derived from HSE06 and from r2SCAN's bands fitted to HSE06's (with spin-orbit coupling) predicts that rhombohedral ordered Mg₀.₅Hg₀.₅O (space group R-3m, #166) (temperature: 300, bands: hse06, carriers: holes, doping: 19) has a calculated band gap in the presence of spin-orbit coupling of 3.17 eV.
r2SCAN+rVV10 predicts that orthorhombic Ca₃GeSe₄ (space group Pmn2₁, #31) has a calculated band gap Eg of 1.27 eV.
r2SCAN+rVV10 predicts that tetragonal TlPN₂ (space group I-42d, #122) has a mass density of 8.48 g/cm^3, a ΔE vs. competing phases of 150 meV per atom and an energy of cohesion of 4.12 eV/atom.
HSE predicts that monoclinic BeHgCl₃ (space group C2/m, #12) has a calculated minimum direct band gap of 4.20 eV.
As measured, SnS2 (P-3m1) has a highest zone-centre phonon of 339 cm⁻¹ (single crystal, room-temperature far-infrared reflectivity). r2SCAN+rVV10 predicts that SnS2 (space group Pnnm) (remark: without LO-TO splitting) has a top zone-centre optical mode of 365 cm^-1.
r²SCAN gives tetragonal Sn₂ZnCaP₄ (space group I-4, #82) an atomic volume of 25.8 Å³/atom.
r²SCAN gives Li2ReRu2Rh3 (space group P-6m2) an atomic volume of 13.7 Å³/atom.
r2SCAN+rVV10 gives rhombohedral CdYKTe₃ (space group R3m, #160) a calculated band gap Eg of 1.61 eV.
r2SCAN, from the optical spectrum predicts that tetragonal Ga₅CoY (space group P4/mmm, #123) has a ħω_p (Drude) of 4.76 eV.
r²SCAN predicts that triclinic GeHPO₃·H₂O (space group P1, #1) has a net spin moment of 0.00 μB per atom.
r2SCAN, for the best-conducting or the mean polarisation gives Mg5InGa (space group Ima2) (remark: above a zero of ε1 at 0.96 eV that is too damped to count) a lowest plasmon excitation energy (polarization-averaged or polarized along the best-conducting direction) of 11.96 eV.
r²SCAN gives trigonal CeLi₂P₂ (space group P-3m1, #164) a formation energy per atom of -1.15 eV/atom.
r2SCAN+rVV10 gives Cu2GaCrO4 (space group P-3m1) a site magnetic moment (max.) of 2.40 Bohr magnetons, a magnetization of 0.00 T and an E(lowest non-FM order) − E(FM) of -21 meV per magnetic atom.
r²SCAN gives orthorhombic GeAsSe (space group Pnna, #52) (remark: without LO-TO splitting) a top zone-centre optical mode of 321 cm^-1.
Experimentally, NbO (Pm-3m) has a band gap of 0 eV (a metal, no gap). r²SCAN predicts that cubic niobium(II) oxide (space group Pm-3m, #221) has a calculated band gap Eg of 0.00 eV.
r²SCAN gives BaRh2 (space group Fd-3m) a ⟨σ_abs⟩/V over the 700–1350 nm band for a small sphere in H₂O of 5.9 μm² per μm³ and a ⟨σ_abs⟩/V over the 400–700 nm band for a small sphere in H₂O of 18.8 μm² per μm³.